Calculated properties

Formula; Symmetry; System; expt.; Theory; Remark; K0 [GPa]
monoclinic Hf4FeCuP2; Pm, #6; -; -; PET-OMat-S (machine-learned potential); -; 156
orthorhombic Ir5Co; Cmmm, #65; -; -; SevenNet-0 (machine-learned potential); -; 306
cubic MgRh2S4; Fd-3m, #227; on the lattice of MnRh2S4; -; PBEsol; -; 147
orthorhombic HfTa2Cu3Zn6; Cmm2, #35; -; -; PET-OMat-S (machine-learned potential); -; 114
tetragonal Al5PAs2Sb2; I-4m2, #119; -; -; PBEsol; -; 66
seifertite (SiO2); Pbcn; -; SiO2 (rutile type, P42/mnm): bulk modulus = 313 GPa (single crystal, single-crystal XRD compression); PBEsol; -; 309
tetragonal Rb2GeBr4; I4/mmm, #139; on the lattice of Cs2GeBr4; -; PET-MAD-S 1.6 (machine-learned potential); -; 12
cubic LiNbRuSi; F-43m, #216; -; -; LDA; -; 202
tetragonal Ti4CoAu; P4/mmm, #123; -; -; EAM (force field); doubtful: it relaxed to a cell whose proportions differ from the given one's by over 8%; 117
Pt10PbGe; Pmmm; -; -; r2SCAN; -; 223
hexagonal YAuSi; P63/mmc, #194; -; -; r2SCAN; -; 107
tetragonal Hf2Mn; I4/mmm, #139; on the lattice of Ta2Mn; -; PBEsol; -; 208
orthorhombic Fe4Co3NiB4; Amm2, #38; -; -; PET-OMat-S (machine-learned potential); -; 238
CsKInBi; R3m; -; -; r2SCAN; -; 10
FeCuSi; Cmcm; -; -; SevenNet-l3i5 (machine-learned potential); -; 116
rhombohedral Be2Zn2STe3; R3m, #160; -; -; PET-OMat-S (machine-learned potential); -; 53
tetragonal MgPd6Ga; P4/mmm, #123; -; -; r2SCAN; -; 157
tetragonal MgZrZn; P4/nmm, #129; -; -; BEEF-vdW; -; 66
rhombohedral Sn3Ge6C; R3m, #160; -; -; PET-OMAD-S (machine-learned potential); -; 56
trigonal Ir2Pt; P-3m1, #164; -; -; PET-OMat-S (machine-learned potential); -; 298
tetragonal RbCuMnTe2; I-4m2, #119; -; -; MACE-MPA-0 (machine-learned potential); -; 22
hexagonal Sc3CoIn3Ge2; P-62m, #189; -; -; PET-OMat-S (machine-learned potential); -; 84
La2Pd2AlInGa4; Pmm2; -; -; PBEsol; -; 89
tetragonal Fe2AgAl3; P4/mmm, #123; -; -; PBEsol; -; 150
orthorhombic TaPd2; Immm, #71; -; -; PET-OMat-S (machine-learned potential); -; 200
cubic LiHfIrSn; F-43m, #216; -; -; PET-OMat-S (machine-learned potential); -; 144
tetragonal CeMnNiGe2; I-4m2, #119; -; -; MACE-MPA-0 (machine-learned potential); -; 85
orthorhombic Ti2Ag3; Cmcm, #63; -; -; PET-OMat-S (machine-learned potential); -; 106
trigonal Cs2YScO4; P-3m1, #164; -; -; SevenNet-l3i5 (machine-learned potential); -; 84
tetragonal CdZn3Se4; I-42m, #121; -; -; PBEsol; -; 62
hexagonal KCoO2; P63/mmc, #194; -; -; PBEsol; -; 144
tetragonal Ba2Zr2N5; P4/mmm, #123; -; -; PBEsol; -; 110